{"formula": "AgGaSe₂", "sg": "P-4m2", "case": "point defect Al_Ga, 1 out of 8", "xc": "HSE", "theoretical widest gap near the Fermi level [eV]": 1.023, "theoretical gap between filled and empty levels [eV]": 1.023, "measured": "undoped AgGaSe2 (I-42d): band gap = 1.76 eV (powder, room-temperature reflectance)"}
{"formula": "Ca₂AlF₈", "sg": "C2/m", "xc": "HISS", "density of states within about 0.4 eV of the Fermi level [states/eV per atom]": 0.471}
{"formula": "ordered In₀.₂₅Ga₀.₇₅Se", "sg": "P6₃mc", "case": "point defect Si_Ga (site 3 of 3), 1 out of 18", "xc": "HSE06+D3(BJ)", "remark": "doubtful", "theoretical widest gap near the Fermi level [eV]": 1.172}
{"formula": "(11-20) FeCo₃ surface", "sg": "R-3m", "case": "t_film = 7.4 Å", "xc": "GGA-PBEsol", "largest spin moment on one atom [μB]": 2.923}
{"formula": "(11-20) HgPbO₃ surface", "sg": "R-3", "case": "t_film = 8.7 Å", "xc": "MACE-MPA-0 (machine-learned potential)", "surface energy [J/m2]": 0.57}
{"formula": "Sb₄Te₄Se₃S", "sg": "P1", "xc": "HSE", "remark": "doubtful: this method may have relaxed the cell to another structure than the given one", "energy of formation [eV/atom]": -0.14}
{"formula": "TiCoAl2", "sg": "R-3m", "case": "(11-20) surface, 6.9 Å film", "xc": "GGA-PBEsol", "density of states within about 0.2 eV of the Fermi level [states/eV per atom]": 1.105, "spin polarisation near the Fermi level [%]": -16.74, "largest spin moment on one atom [μB]": 1.181}
{"formula": "GaAl3P3As", "case": "(11-20) film, about 10 Å thick (on the ordered crystal's own axes)", "xc": "GGA-PBEsol", "ionization energy [eV]": 5.61}
{"formula": "ZrIr₂In", "sg": "P4/mmm", "case": "point defect Ta_Zr, 1 out of 8", "xc": "GGA-PBEsol", "density of states within about 0.4 eV of the Fermi level [states/eV per atom]": 0.428}
{"formula": "Cs₂NaTiBr₆", "case": "(110)-cut slab, ca. 8 Å thick", "xc": "r²SCAN", "electron affinity [eV]": 4.04}
{"formula": "MgSnGe₂O₆", "sg": "R3", "xc": "r2SCAN+SOC", "theoretical band gap [eV]": 3.31}
{"formula": "Mg₅Zn₂In", "sg": "Fmmm", "case": "point defect Oᵢ (q = 0), 32-atom cell, chemical potentials of the pure elements", "xc": "TM", "remark": "doubtful: it includes the strain energy of another functional's geometry", "defect formation energy [eV]": -4.26}
{"formula": "Ge7SSe3Te3", "sg": "Cm", "case": "As substituting for Te (site 2 of 3), 1 in 12", "xc": "HSE", "theoretical widest gap near the Fermi level [eV]": 0.602, "theoretical gap between filled and empty levels [eV]": 0.000}
{"formula": "In₉Ga₂Sn", "sg": "Pmmm", "xc": "HISS", "density of states within about 0.4 eV of the Fermi level [states/eV per atom]": 0.392}
{"formula": "Na₄Zn₂TiSnS₂Se₆", "sg": "Cm", "xc": "BEEF-vdW", "remark": "doubtful", "hole mass (harmonic mean over directions) [m_e]": 1.085}
{"formula": "SeS", "sg": "P2₁2₁2₁", "case": "point defect Te_Se (site 2 of 2), 1 out of 16", "xc": "r2SCAN+D3(BJ)", "lattice constant a [Å]": 6.819, "lattice constant b [Å]": 7.388, "lattice constant c [Å]": 8.486, "mean distance from the doped site to its 2 nearest neighbours [Å]": 2.420, "change in volume per atom [%]": 1.063}
{"formula": "GaIn₃Sb₃As", "sg": "Pm", "xc": "M08-SO", "remark": "doubtful: the k-mesh, or the interpolation on it, may be too coarse", "theoretical band gap [eV]": 0.76}
{"formula": "(111) Mg₆Bi₂N surface", "sg": "Fm-3m", "case": "t_film = 5.2 Å", "xc": "mTASK", "work function [eV]": 3.39}
{"formula": "Mg₂Ac₂Ge₂IBr", "sg": "P2/m", "xc": "rev-vdW-DF2", "remark": "doubtful", "mean electron mass [m_e]": 0.50}
{"formula": "Ti8N4O", "sg": "P-4m2", "case": "neutral N vacancy (site 1 of 3), 26-atom cell, from the pure elements", "xc": "LDA", "remark": "doubtful: it includes the strain energy of another functional's geometry", "defect formation energy [eV]": 4.58}
{"formula": "Ca₂Ag₅Zn₅", "sg": "Pmmm", "case": "point defect Y_Ca (next to 10 Ag and 8 Zn), 1 out of 4", "xc": "r2SCAN+rVV10", "substitution energy [eV]": -0.14}
{"formula": "PtPd₃Ag₂", "case": "(001)-cut slab, roughly 8 angstroms thick, using the ordered phase's crystallographic axes", "xc": "GGA-PBEsol", "lattice constant a [Å]": 2.754, "lattice constant b [Å]": 7.937, "mean distance to the nearest neighbour [Å]": 2.707, "height between the outermost atoms [Å]": 7.049}
{"formula": "Ag₃PO₄", "sg": "P-1", "case": "point defect Si_P, 1 out of 4", "xc": "r²SCAN", "lattice constant a [Å]": 4.955, "lattice constant b [Å]": 5.524, "lattice constant c [Å]": 9.306, "mean distance from the doped site to its 4 nearest neighbours [Å]": 1.641, "change in volume per atom [%]": -1.018}
{"formula": "Sm₂SbO₂", "sg": "I4/mmm", "xc": "GGA-PBEsol", "density of states within about 0.2 eV of the Fermi level [states/eV per atom]": 3.282, "spin polarisation near the Fermi level [%]": 95.82, "largest spin moment on one atom [μB]": 5.120}